First-principles data

r²SCAN predicts that monoclinic Cd₆S₂Se₃Te (Cm) has a cell volume per atom of 29 A^3/atom.
When InBi (P4/nmm) is measured, the volume is 29.88 Å³/atom (diffraction). r²SCAN gives tetragonal indium bismuthide (P4/nmm) a cell volume per atom of 32 A^3/atom.
GGA-PBEsol predicts that tetragonal intermetallic PtPd₆Au (P4/mmm) has a cell volume per atom of 15 A^3/atom.
PET-OMat-S (machine-learned potential) gives orthorhombic intermetallic HfZr₆In (Amm2) (-1.6% uniaxial deformation along [001]) a cell volume per atom of 23 A^3/atom.